1. tetragonal Ba$_2$Zr$_2$Ni$_3$O$_8$ in I4/mmm: MACE-MPA-0 (machine-learned potential) volume 14.5 Å³ per atom
2. tetragonal ordered SnSe$_{0.25}$Te$_{0.75}$ in P4/mmm, -3% biaxial strain parallel to (001): PBEsol volume 28.2 Å³ per atom
3. rhombohedral Na$_2$NbBiO$_6$ in R-3: PBEsol volume 12.5 Å³ per atom
4. monoclinic Si$_4$C$_3$Ge in Pm, -2% biaxial strain parallel to (001): PET-MAD-S 1.6 (machine-learned potential) volume 12.1 Å³ per atom
5. hexagonal CdS in P6$_3$/mmc: r²SCAN+rVV10 volume 20.4 Å³ per atom [experiment: CdS (F-43m): volume = 24.81 Å³/atom (diffraction)]
6. orthorhombic ordered Ba$_{0.75}$Sr$_{0.25}$Si$_2$ in Cmmm, -0.8% biaxial strain parallel to (001): PET-OMAD-S (machine-learned potential) volume 23.8 Å³ per atom
7. tetragonal Pb$_2$ZrNbO$_6$ in P4mm, 7.5 GPa: SevenNet-l3i5 (machine-learned potential) volume 13.9 Å³ per atom
8. phi-AgIn$_2$ in I4/mcm, +3.6% biaxial strain parallel to (100): MACE-MPA-0 (machine-learned potential) volume 23.9 Å³ per atom [experiment: unstrained AgIn2 (I4/mcm): volume = 22.17 Å³/atom (diffraction)]